DFT results

CsGeI3 (cesium germanium iodide) (space group R3m) was studied in DFT-HSE06, where its band gap by HSE06 equals 1.41 eV. Experiment gives it a band gap of 1.6 eV.